| Compound | Symmetry | Case | Functional | Remark | Result | experimental value |
|---|---|---|---|---|---|---|
| CaCu8As4 | I4/m | (101) surface, 7.1 Å film | r2SCAN meta-GGA | - | specific surface energy 0.84 J/m2 | - |
| RhPt2B | Pmmn | neutral Vac_Rh, 32-atom supercell | r2SCAN meta-GGA | - | average DOS within approximately ±0.4 eV of the Fermi level 0.634 states/eV per atom | - |
| Rb2Li4SbBi | Pmm2 | neutral Vac_Rb (site 2 of 2), 32-atom supercell | WC | - | calculated max. energy gap near E_F 0.672 eV; calculated E_LUMO − E_HOMO 0.000 eV | - |
| Zr4NiSn | P4/mcc | Pb_Sn, sublattice concentration 1/4 | DFT-LDA | doubtful: it includes the strain energy of another functional's geometry | energy of substitution 0.83 eV | - |
| Mg2Zn3S4Se | I-4m2 | (100) surface, 7.8 Å film | r2SCAN meta-GGA | - | CBM depth below vacuum 3.27 eV | - |
| Ga2S2Se | I41md | Sn_Ga, sublattice concentration 1/12 | HSE06 hybrid DFT | - | calculated max. energy gap near E_F 1.210 eV; calculated E_LUMO − E_HOMO 0.928 eV; total spin moment m_s of the cell 1 Bohr magnetons; largest local spin magnetic moment μ_spin 0.227 Bohr magnetons | - |
| Hf2Ti3Ge4 (010) surface | P21/c | 10.3-Å-thick slab | GGA-PBEsol | - | calculated band gap E_g 0.00 eV | - |
| Ta13W3 | Amm2 | neutral Vac_Ta (site 3 of 7), 32-atom supercell | r2SCAN meta-GGA | doubtful: a label or description may not fit the structure that was computed | average outward displacement of the defect's nearest neighbors -0.041 Å | - |
| SrZnSb2 | P4/nmm | Y_Sr, sublattice concentration 1/8 | MS1 | doubtful: it includes the strain energy of another functional's geometry | energy of substitution 0.05 eV | - |
| Sc4VFe3O12 | P-1 | - | r2SCAN meta-GGA | - | ΔE_f -2.81 eV per atom | - |
| BaAlGe | P-6m2 | neutral Vac_Ba, 24-atom supercell | DFT-LDA | - | average DOS within approximately ±0.4 eV of the Fermi level 0.478 states/eV per atom | - |
| LaHfAu2Ga2 | Amm2 | neutral Vac_Au, 24-atom supercell, referenced to the pure elements | GGA-PBEsol | - | formation enthalpy 2.28 eV | - |
| InGaO3 | Cmc21 | - | MACE-MPA-0+D3(BJ) (machine-learned potential) | - | ΔE_f -1.88 eV per atom | - |
| V4InC2As (11-20) surface | P-6m2 | 6.0-Å-thick slab | r2SCAN meta-GGA | - | average DOS within approximately ±0.2 eV of the Fermi level 0.854 states/eV per atom | - |
| BaMg2P2O8 | P-3 | - | r2SCAN meta-GGA | - | atomic volume 15.3 Å^3/atom | - |
| Ti3Fe2Ru4Si3 | Imm2 | - | vdW-DF2 | doubtful: the gap is so narrow that the bands may be inverted | conduction-band effective mass 1.62 m0 | - |
| B3NPAs (010) surface | Cm | 5.9-Å-thick slab | SG4 | doubtful: it includes the strain energy of another functional's geometry | specific surface energy 0.28 J/m2 | - |
| thortveitite (Sc2Si2O7) | C2/m | Ru_Si, sublattice concentration 1/8 | HSE06 hybrid DFT | - | cell length a 6.557 Å; lattice parameter b 8.515 Å; c-axis lattice parameter 4.732 Å; average distance from the impurity site to the 4 nearest atoms 1.887 Å; ΔV/V (per-atom volumes) 1.761 % | - |
| HfZrMoZn (110) surface | P4mm | 7.1-Å-thick slab | GGA-PBEsol | - | specific surface energy 2.04 J/m2 | - |
| Sc2AlSi2 | P4/mbm | neutral Vac_Si, 30-atom supercell | HSE06 hybrid DFT | - | average DOS within approximately ±0.4 eV of the Fermi level 0.344 states/eV per atom | - |
| TaCo3 | P63/mmc | - | PET-OMat-S (machine-learned potential) | - | atomic volume 12.0 Å^3/atom | TaCo3 (Pm-3m): volume = 12.36 Å³/atom (diffraction) |
| Zr2MoAu | P4/mmm | (110) surface, 7.2 Å film | HSE06 hybrid DFT | - | calculated band gap E_g 0.00 eV | - |
| Li2TaO3 | C2/m | (010) surface, 8.8 Å film | DFT-LDA | - | specific surface energy 2.21 J/m2 | - |
| MgMn2F6 | R-3 | - | MACE-MPA-0 (machine-learned potential) | - | frequency of the lowest Γ-point optical mode (negative values denote imaginary frequencies) 106.9 cm-1 | - |
| Ba5Ge2Bi | Fmmm | As substituting for Ge, 1 in 8 | GGA-PBEsol | doubtful: it relaxed to a cell whose proportions differ from the given one's by over 8% | average DOS within approximately ±0.4 eV of the Fermi level 0.514 states/eV per atom | - |
| SrGaBi (110) surface | Pnma | 8.4-Å-thick slab | HSE06 hybrid DFT | - | E_vac − E_F 3.42 eV | - |
| SiO2 | C2/c | Ir_Si (site 2 of 2), sublattice concentration 1/18 | HSE06 hybrid DFT | - | cell length a 14.11 Å; lattice parameter b 5.047 Å; c-axis lattice parameter 9.001 Å; average distance from the impurity site to the 4 nearest atoms 1.905 Å; ΔV/V (per-atom volumes) 2.870 % | - |
| TaNi2Au | Fmmm | - | HSE06 hybrid DFT | - | Debye temperature (elastic) 308.3 K | - |
| In6TeS2Se3 | Cm | sheet, 2 layers | HISS | - | calculated minimum direct band gap 2.208 eV | - |
| BaMg2AgSi (100) surface | I4mm | 6.8-Å-thick slab | HSEsol | - | calculated band gap E_g 0.00 eV | - |
| ScAgTe2 (11-20) surface | R3m | 4.2-Å-thick slab | HISS+SOC | - | calculated band gap E_g 2.64 eV | - |
| Ca2Pd (10-10) surface | P-62m | 6.8-Å-thick slab | HSE03+SOC | doubtful: the gap is so narrow that the bands may be crossed or inverted | calculated minimum direct band gap 0.137 eV | - |